crystal & space group & case & theory & remark & result & measured \\
\hline
Cd$_{2}$MgTe$_{2}$S & Imm2, #44 & - & r²SCAN & - & density 4.826 g/cm3; mean nearest-neighbour distance 2.625 Å; average distance d$_{avg}$ from S to the 4 nearest atoms 2.539 Å; average distance d$_{avg}$ from Te to the 4 nearest atoms 2.815 Å & - \\
Hf$_{2}$SSe$_{3}$ & P3m1, #156 & neutral S self-interstitial, biaxially strained by -2% in the (0001) plane, supercell of 24 atoms, pure-element chemical potentials & GGA-PBE & doubtful: it includes the strain energy of another functional's geometry & formation enthalpy 1.97 eV & - \\
Be2BiI & P3m1 & (11-20) surface, 6.2 Å film & HSE06+D3(BJ) & doubtful: the cells may differ in a second way, such as a distortion that only some of them made, so their differences needn't come from the stated change & E$_{vac}$ − E$_{CBM}$ 3.83 eV & - \\
zinc monosulfide (ZnS) & Cm, #8 & neutral S vacancy (site 5 of 5), 30-atom supercell & GGA-PBEsol & - & calculated largest eigenvalue gap in the neighborhood of the Fermi level 2.045 eV; calculated HOMO-LUMO energy gap ΔE$_{HL}$ 2.045 eV & undoped ZnS (sphalerite, F-43m): band gap 3.7 eV (0 K) \\
(100) CuZrSiAs surface & P4/nmm, #129 & 3.6 Å thick & RPBE & - & density of states within about 0.2 eV of the Fermi energy 0.655 states/eV per atom & - \\
wurtzite AlN & P63mc & (11-20) surface, 9.3 Å film & LAK & - & E$_{vac}$ − E$_{CBM}$ 2.57 eV & AlN (P63mc): electron affinity 1.9 eV \\
moly disilicide (MoSi$_{2}$) & Fmmm, #69 & neutral Si-on-Mo antisite defect, 27-atom supercell at +0.75% equibiaxial strain parallel to (110), Si-rich growth conditions & GGA-PBE & - & formation enthalpy 3.58 eV & - \\
PtPdZn2 & Cmcm & (001) surface, 8.1 Å film & GGA-PBE & doubtful: it includes the strain energy of another functional's geometry & E$_{surf}$ 1.34 J/m2 & - \\
AlGa$_{3}$PAs$_{3}$ & Pm, #6 & neutral Al vacancy, 32-atom supercell & GGA-PBEsol & - & average outward breathing displacement of the defect's nearest neighbours -0.228 Å; largest displacement magnitude among host-lattice atoms 0.280 Å & - \\
LaYO3 & C2/m & (001) surface, 22.9 Å film & DFT-LDA & - & E$_{surf}$ 0.93 J/m2 & - \\
diindium trisulfide (In$_{2}$S$_{3}$) & R-3c, #167 & - & GGA-PBEsol & - & K$_{0}$ 80 GPa & In2S3 (I41/amd): bulk modulus 57 GPa (powder, 300 K, synchrotron X-ray diffraction in a diamond anvil cell) \\
(11-20) SnSi$_{3}$ surface & P3m1, #156 & 8.1-Å-thick slab passivated with hydrogen & GGA-PBE & - & ionization potential (IP) 4.78 eV & - \\
lunar caustic (AgNO$_{3}$) & R3c, #161 & Cd replacing Ag, x_Cd = 25% & DFT-LDA & doubtful & total spin moment per cell 0.185 Bohr magnetons; largest single-site spin moment (m$_{max}$) 0.043 Bohr magnetons & - \\
InGaSb2 & Pmn21 & - & MACE-MPA-0 (machine-learned potential) & - & K$_{0}$ 44 GPa & - \\
Al$_{2}$Hf$_{5}$C$_{3}$ & R-3m, #166 & - & PET-MAD-S 1.6 (machine-learned potential) & - & c$_{44}$ 121.9 GPa; polycrystalline Poisson's ratio ν (Hill average) 0.182 & - \\
TaSiC$_{2}$ & P3m1, #156 & - & GGA-PBE & - & density of states within about 0.4 eV of the Fermi energy 0.256 states/eV per atom & - \\
TiHfWNbO$_{8}$ & Pm, #6 & - & r²SCAN & - & density 7.581 g/cm3; mean nearest-neighbour distance 1.989 Å; lattice parameter a 4.805 Å; unit-cell parameter b 2.994 Å; length of lattice vector c 9.608 Å; interaxial angle β in the conventional cell 90.24 degrees & - \\
SnNi$_{8}$GeSi$_{6}$ & Amm2, #38 & - & GFN1-xTB (tight binding) & doubtful: it relaxed to a cell whose proportions differ from the given one's by over 8% & highest zone-center phonon frequency of the computed cell 309.4 1/cm & - \\
In2AlGaAs3Sb & Pm & Zn substituting for Al, 1 in 4 & PET-OMat-S+D3(BJ) (machine-learned potential) & - & energy of substitution 0.45 eV & - \\
willemite-II trisilicon tetranitride & - & Se replacing N, substituted fraction x = 1/16 & GGA-PBE & - & lattice parameter a 6.619 Å; mean distance between the dopant and its 3 nearest neighbours 2.253 Å; relative variation of the volume per atom 6.166 % & - \\
Sn$_{2}$SiGeO$_{8}$ & Immm, #71 & neutral Ge-on-Sn antisite defect, 24-atom host supercell, chemical potentials taken from the elemental phases & MACE-MPA-0 (machine-learned potential) & - & formation enthalpy 0.20 eV & - \\
SrCuSb & P63/mmc & - & MACE-MPA-0 (machine-learned potential) & - & average volume per atom 26.3 Å³/atom & - \\
GaAlAs2 & P3m1 & (11-20) surface, 12.0 Å film & GGA-PBEsol & - & ionization potential (IP) 5.22 eV & - \\
rhombohedral GaAlIn2O6 & #146 & - & r²SCAN & doubtful: it includes the strain energy of another functional's geometry & ΔE$_{f}$ -2.21 eV/atom & - \\
(001) Hf$_{2}$S$_{3}$O surface & P2$_{1}$, #4 & 6.6 Å thick & GGA-PBE & - & E$_{surf}$ 0.63 J/m2 & - \\
Al$_{12}$Nb & Im-3, #204 & - & GGA-PBEsol & - & density of states within about 0.4 eV of the Fermi energy 0.463 states/eV per atom & - \\
(100) SnGeO$_{4}$ surface & Cmmm, #65 & 9.7 Å thick & SevenNet-l3i5 (machine-learned potential) & - & E$_{surf}$ 1.00 J/m2 & - \\
Mg$_{4}$I$_{5}$Br$_{3}$ & Cm, #8 & - & HSE06@PBE & - & calculated VBM–CBM gap 4.63 eV & - \\
(010) NbTa surface & Cmmm, #65 & 11.6 Å thick & GGA-PBEsol & - & WF 4.74 eV & - \\
CeNi2Ge2 & I4/mmm, #139 & Ga(Ge) center, 25% Ga & DFT-LDA & - & density of states within about 0.4 eV of the Fermi energy 1.961 states/eV per atom & - \\
(100) NiCo$_{2}$Fe$_{3}$ surface & Cmmm, #65 & 5.8 Å thick & GGA-PBE & - & WF 4.76 eV & - \\
zinc tin antimonide (ZnSnSb$_{2}$) & I-42d, #122 & (110) surface plane, 4.5 Å thick & GGA-PBE & - & ionization potential (IP) 4.80 eV & - \\